WC-type ZrTe, +2.4% uniaxial deformation along [0001], cell otherwise fixed / r²SCAN / elastic strain energy: 8.275 meV/atom / axial stress under uniaxial loading (tensile positive): 4.454 GPa
zincblende BP in F-43m, #216 / r2SCAN+SOC / mean atomic volume: 12 A^3/atom; vs experiment: volume 11.68 Å³/atom (diffraction)
Ruddlesden-Popper TiSr2O4, under 2 GPa pressure / PET-OMAD-S (machine-learned potential) / mean atomic volume: 13 A^3/atom; vs experiment: TiSr2O4 (I4/mmm) at ambient pressure: volume 13.58 Å³/atom (diffraction)
CaSn2Ge2 in P-3m1 / PBE+D3(BJ) / ΔE_f: -0.3 eV atom⁻¹
GaAs / r²SCAN / mean atomic volume: 23 A^3/atom; vs experiment: volume 22.59 Å³/atom (diffraction)
B2NP in P3m1, +1.5% biaxial strain in the (0001) plane, other dimensions held / GGA-PBEsol / theoretical direct gap E_g,dir: 0.814 eV
MoHfCO in P3m1, #156 / PET-OMAD-S (machine-learned potential) / frequency of the lowest Γ-point optical mode (negative values denote imaginary frequencies): 135.3 cm^-1
NaSbF6 in Fm-3m, at 2.5 GPa / r²SCAN / D_calc: 3.250 g/cm³ / mean nearest-neighbour distance: 1.918 Å / smallest first-neighbour distance of antimony: 1.883 Å / longest Sb bond length in the first coordination shell: 1.883 Å